Task: estimate the r²SCAN, for the best-conducting or the mean polarisation result for orthorhombic Hf3CTe (space group Cmcm).
Answer: energy of the lowest plasmon for the best-conducting or the mean polarisation 19.10 eV

Q: What does r²SCAN, from the optical spectrum give for trigonal Mg2Pt2Sn (space group P-3m1)?
A: The plasma energy of the free electrons is 6.32 eV.

Q: What does r²SCAN give for cubic Pd2CuZn (space group Fm-3m)?
A: The net magnetic moment is 0.00 μB/atom.

Measurements on NaMgF3 (neighborite, Pnma) find a density of 3.03 g/cm³ (measured specific gravity).
Q: What does HSE give for cubic sodium magnesium fluoride (NaMgF3) (space group Pm-3m)?
A: The theoretical least direct gap is 8.72 eV, the density is 2.90 g/cm³ and the energy above competing phases is 44 meV/atom.

Task: estimate the r²SCAN result for rhombohedral ScV3O9 (space group R32).
Answer: net magnetic moment 0.00 μB/atom

In the lab, RbCaF3 (Pm-3m) shows a volume of 17.56 Å³/atom (diffraction).
Task: estimate the HSE result for RbCaF3 (space group I4/mcm).
Answer: volume 17.9 Å³/atom

Q: What does r²SCAN give for orthorhombic NaTaB2O6 (space group Pmn21)?
A: The density is 4.06 g/cm³, the energy above competing phases is 43 meV/atom and the cohesive energy is 6.56 eV/atom.

Q: What does r²SCAN give for rhombohedral Ca2BN2(N3) (space group R-3m)?
A: The static dielectric constant is 7.5.

Q: What does r²SCAN give for LuSi (space group Cmcm)?
A: The volume is 19.8 Å³/atom.

Q: What does r²SCAN+rVV10 give for tetragonal CaScGe (space group P4/nmm)?
A: The formation energy is -0.75 eV/atom.

Task: estimate the r²SCAN result for trigonal MgZn2P2 (space group P-3m1).
Answer: static dielectric constant 25.5

Q: What does r²SCAN give for c-sodium thioantimonate?
A: The hole mass in the heaviest direction is 1.58 mₑ, the holes' distance to the next band at their edge is 0.00 eV, the electrons' least distance to the next band, among the states near their edge is 1.84 eV and the holes' least distance to the next band, among the states near their edge is 0.00 eV.